{"formula": "NaTaO3 (sodium metatantalate)", "sg": "R-3, rhombohedral", "xc": "HSE06", "remark": "doubtful: it includes the strain energy of another functional's geometry", "formation energy from the elements [eV atom⁻¹]": -2.75, "experiment": "NaTaO3 (orthorhombic perovskite, Pnma): formation enthalpy -1378 kJ/mol (powder, 298 K, oxide melt solution calorimetry with thermochemical cycle)"}